{"formula": "NaMg5", "sg": "P-62m", "xc": "PBEsol", "compression modulus [GPa]": 30}
{"formula": "scheelite SrWO4", "sg": "I41/a", "experimental value": "bulk modulus = 64 GPa", "xc": "PET-OMAD-S (machine-learned potential)", "compression modulus [GPa]": 69}
{"formula": "fcc calcium metal", "sg": "Fm-3m", "experimental value": "bulk modulus = 17.16 GPa (298 K)", "xc": "PET-MAD-S 1.6 (machine-learned potential)", "compression modulus [GPa]": 18}
{"formula": "Na (elemental sodium)", "sg": "Im-3m", "experimental value": "bulk modulus = 6.3 GPa (bcc)", "xc": "PBEsol", "compression modulus [GPa]": 8}
{"formula": "ZnSrSbF", "sg": "P4/nmm", "xc": "PET-OMAD-S (machine-learned potential)", "compression modulus [GPa]": 48}
{"formula": "TaTiCN", "sg": "P3m1", "xc": "PET-OMat-S (machine-learned potential)", "compression modulus [GPa]": 265}
{"formula": "SrGaGeH", "sg": "P3m1", "case": "+1.5% biaxial strain in the (0001) plane", "xc": "PBEsol", "compression modulus [GPa]": 46}
{"formula": "hcp Mg", "sg": "P63/mmc", "experimental value": "bulk modulus = 36.9 GPa (extrapolated to 0 K)", "xc": "PBEsol", "compression modulus [GPa]": 38}
{"formula": "Os", "sg": "P63/mmc", "experimental value": "bulk modulus = 395 GPa (quasi-hydrostatic, helium pressure medium, high-pressure compression)", "xc": "PBEsol", "compression modulus [GPa]": 444}
{"formula": "HfZr3N4", "sg": "P4/mmm", "xc": "r2SCAN", "compression modulus [GPa]": 267}
{"formula": "AgLi3", "sg": "Pm-3m", "xc": "PBEsol", "compression modulus [GPa]": 28}
{"formula": "Al3AsSb2", "sg": "I-4m2", "xc": "PBEsol", "compression modulus [GPa]": 59}
{"formula": "wurtzite ZnO", "sg": "P63mc", "case": "+2% biaxial strain in the (0001) plane", "experimental value": "unstrained ZnO (wurtzite, P63mc): bulk modulus = 142.6 GPa", "xc": "PBEsol", "compression modulus [GPa]": 134}
{"formula": "NbHfC", "sg": "R3m", "xc": "PBEsol", "compression modulus [GPa]": 183}
{"formula": "InBNAs", "sg": "R3m", "xc": "PET-OMAD-S (machine-learned potential)", "compression modulus [GPa]": 116}
{"formula": "Hg4Te3Se", "sg": "P-43m", "xc": "Stillinger-Weber (force field)", "compression modulus [GPa]": 44}
{"formula": "ZrMo3N4", "sg": "P-6m2", "xc": "SevenNet-0 (machine-learned potential)", "compression modulus [GPa]": 295}
{"formula": "K2HF", "sg": "P4/mmm", "xc": "PET-OMAD-S (machine-learned potential)", "compression modulus [GPa]": 21}
{"formula": "Nb3ZrC4", "sg": "Pm-3m", "xc": "PET-OMAD-S (machine-learned potential)", "compression modulus [GPa]": 261}
{"formula": "rock-salt CsF", "sg": "Fm-3m", "case": "at 1 GPa", "experimental value": "CsF (Fm-3m) at ambient pressure: bulk modulus = 25 GPa", "xc": "PBEsol", "compression modulus [GPa]": 31}
{"formula": "cubic perovskite potassium trifluoromagnesate", "experimental value": "bulk modulus = 75.1 GPa (adiabatic)", "xc": "PBEsol", "compression modulus [GPa]": 75}
{"formula": "Li4ICl3", "sg": "Pm-3m", "xc": "PBEsol", "compression modulus [GPa]": 30}
{"formula": "CaB6 (calcium boride)", "sg": "Pm-3m", "experimental value": "bulk modulus = 170 GPa (powder, synchrotron XRD in a diamond anvil cell at room temperature)", "xc": "PBEsol", "compression modulus [GPa]": 153}
{"formula": "Cr", "sg": "Im-3m", "experimental value": "bulk modulus = 152.3 GPa (bcc, 298 K, derived from single-crystal elastic constants)", "xc": "PBEsol", "compression modulus [GPa]": 284}
{"formula": "LiSbTe2", "sg": "R-3m", "xc": "PET-OMAD-S (machine-learned potential)", "compression modulus [GPa]": 30}
{"formula": "ZrMoC2", "sg": "P-6m2", "xc": "PBEsol", "compression modulus [GPa]": 293}
{"formula": "defect chalcopyrite zinc aluminum selenide", "experimental value": "bulk modulus = 43.7 GPa (defect chalcopyrite, second-order Birch-Murnaghan fit, high-pressure X-ray diffraction)", "xc": "LDA", "compression modulus [GPa]": 47}
{"formula": "AlInN2", "sg": "P3m1", "xc": "PBEsol", "compression modulus [GPa]": 162}
{"formula": "C49 titanium disilicide", "experimental value": "TiSi2 (Fddd): bulk modulus = 148.9 GPa (single crystal, Hill average of Nakamura's measured elastic constants)", "xc": "PBEsol", "compression modulus [GPa]": 141}
{"formula": "graphite (carbon)", "sg": "P63/mmc", "case": "(0001) biaxial strain, ε = +1%", "experimental value": "unstrained C (graphite, P63/mmc): bulk modulus = 35.8 GPa", "xc": "rev-vdW-DF2", "compression modulus [GPa]": 145}
{"formula": "AlAg", "sg": "I41/amd", "xc": "PET-OMAD-S (machine-learned potential)", "compression modulus [GPa]": 99}
{"formula": "zinc-blende GaP", "sg": "F-43m", "case": "at 0.5 GPa", "experimental value": "GaP (zincblende, F-43m) at ambient pressure: bulk modulus = 87.4 GPa (EXAFS)", "xc": "PBEsol", "compression modulus [GPa]": 88}